ScGaN2 (Fd-3m) was studied in PBE0 (remark: doubtful: it includes the strain energy of another functional's geometry), where its energy relative to the R-3m order equals 4.819 meV/atom.
Within DFT-PBEsol, Zn2GeSiN4 (Pc) is found to have a lattice constant a of 5.110 Å, a lattice constant b of 5.342 Å, a lattice constant c of 8.121 Å, a density of 5.532 g/cm³, a mean distance to the nearest neighbour of 1.832 Å and a β of the conventional cell of 128.9 °.
As measured, PbTiO3 (P4mm) has a volume of 12.67 Å³/atom (158 K, diffraction). Within DFT (LDA), PbTiO3 (P4mm) is found to have a volume of 12.0 Å³/atom.
Within DFT-PBE, HfZrGe2O8 (I-4) is found to have a lattice constant a of 4.912 Å, a lattice constant c of 10.65 Å, a density of 7.021 g/cm³, a mean distance to the nearest neighbour of 1.862 Å, a shortest distance from Ge to its first shell of neighbours of 1.804 Å and a longest distance from Ge to its first shell of neighbours of 1.806 Å.
Within DFT-PBEsol, Hg3S2Se (P-3m1) (remark: without LO-TO splitting) is found to have a highest zone-center phonon frequency of 211 cm-1.
Zr2FeSe2S2 (Cm) (under biaxial strain of +1% in the (001) plane) was studied in DFT-PBE, where its largest spin moment on one atom equals 2.261 μB, its energy relative to the unstrained cell equals 1.484 meV/atom and its mean in-plane stress, positive in tension equals 1.181 GPa.
α-KHF2 (uniaxial strain ε = +1.5% along [110]) was studied in DFT-PBEsol, where its static dielectric constant equals 6.2.
Ge2N2O (Cmc21) (+1.2% uniaxial strain along [001]) was studied in DFT-PBE, where its hole mass (harmonic mean over directions) equals 1.391 m_e, its energy relative to the unstrained cell equals 1.337 meV/atom and its uniaxial stress, positive in tension equals 2.725 GPa.
Within DFT-r2SCAN, MnFeGaO4 (Imma) is found to have a largest spin moment on one atom of 4.390 μB.
Fe2Ge (P6_3/mmc) was studied in DFT-PBEsol, where its formation energy equals -0.09 eV/atom.
A 2D slab of WRe2S6 was studied in DFT-PBE, where its work function equals 4.15 eV.
Within DFT-PBEsol, ScAlN2 (Fd-3m) is found to have an energy relative to the P4/mmm order of -98.21 meV/atom.
Measurements on HgTe (F-43m) find a shear modulus of 14.6 GPa (290 K, Hill average from single-crystal stiffnesses), a Young's modulus of 39.4 GPa (290 K, Hill average from single-crystal stiffnesses), a Poisson's ratio of 0.344 (isotropic average of measured elastic constants) and a longitudinal speed of sound of 2.76 km/s (298 K). Within Stillinger-Weber (force field), zinc-blende HgTe is found to have a shear modulus (Hill average) of 14.42 GPa, a Young's modulus (Hill average) of 38.85 GPa, an energy relative to the wurtzite structure of 0.00 meV/atom, a Poisson's ratio (Hill average) of 0.347, a longitudinal speed of sound in a polycrystal of 2.759 km/s and a transverse speed of sound in a polycrystal of 1.336 km/s.
smithsonite (ZnCO3) (R-3c) (at 20 GPa) was studied in GW (G0W0@PBE), where its calculated smallest direct gap equals 7.426 eV.
TiRu (Pm-3m) (at the lattice parameters of TiCo) was studied in DFT-PBEsol, where its density of states within about 0.2 eV of the Fermi level equals 0.254 states/eV per atom and its mean Fermi velocity equals 8.131 10⁵ m/s.
TiVWN3 (P3m1) was studied in SevenNet-0 (machine-learned potential), where its volume equals 9.7 Å³/atom.
AuSbO2 (P3m1) was studied in HSE06@PBE, where its calculated smallest direct gap equals 2.321 eV.
In experiments on CuCl (P63mc), a = 3.91, c = 6.42 Å (high-temperature form, above 412 C). In experiments on CuCl (cubic, F-43m), the density is 4.14 g/cm³ (298 K). wurtzite CuCl (P63mc) was studied in DFT-PBEsol, where its lattice constant a equals 3.732 Å, its lattice constant c equals 6.208 Å, its density equals 4.390 g/cm³ and its mean distance to the nearest neighbour equals 2.283 Å.
MoCoNi (I4mm) was studied in MACE-MPA-0 (machine-learned potential) (remark: without LO-TO splitting), where its highest zone-center phonon frequency equals 212 cm-1.
Zn2GeHfO6 (R3) was studied in MACE-MPA-0+D3(BJ) (machine-learned potential), where its bulk modulus equals 152 GPa.
Within DFT-r2SCAN, NbZrCN (P4/mmm) (-1.5% strain along [100], no Poisson relaxation) is found to have a density of states at the Fermi level of 0.341 states/eV per atom and a mean Fermi velocity of 8.166 10⁵ m/s.
Within DFT-PBEsol, PbTiO2S (P4/mmm) (under 2.5 GPa) is found to have a change in volume of -1.978 %.
HfTiC2 (P-6m2) was studied in DFT-PBE, where its volume equals 11.3 Å³/atom.
Hf4ZrC5 (R-3m) (under biaxial strain of -2% in the (0001) plane) was studied in PET-OMat-S (machine-learned potential), where its volume equals 12.3 Å³/atom.
In2Al5P2As5 (R3m) was studied in PBE+D3, where its calculated smallest direct gap equals 0.848 eV.
GeHf2N4 (Pm) was studied in PBE0@PBE, where its calculated smallest direct gap equals 3.308 eV.
When AlAs (F-43m) is measured, the volume is 22.67 Å³/atom (diffraction). Within GFN1-xTB (tight binding), B3 AlAs is found to have a volume of 21.7 Å³/atom.
Within PW91, Sr3Hg (Fm-3m) (on the lattice of Sr3In) is found to have a density of states within about 0.2 eV of the Fermi level of 0.906 states/eV per atom and a mean Fermi velocity of 3.099 10⁵ m/s.
SrPbZrTiO6 (F-43m) was studied in SCAN (remark: doubtful), where its mean electron effective mass equals 0.73 m_e.
Measurements on SnCu (P63/mmc) at ambient pressure find a volume of 19.33 Å³/atom (diffraction). NiAs-type SnCu (under 6 GPa) was studied in SevenNet-0 (machine-learned potential), where its volume equals 18.1 Å³/atom.
rock-salt CsBr (Fm-3m) (under biaxial strain of -1.5% in the (001) plane) was studied in MACE-MPA-0 (machine-learned potential), where its energy relative to the unstrained cell equals 1.870 meV/atom and its mean in-plane stress, positive in tension equals -0.429 GPa.
Ba2TiNbO6 (P4/mmm) (under 5 GPa) was studied in MACE-MPA-0 (machine-learned potential), where its volume equals 13.4 Å³/atom.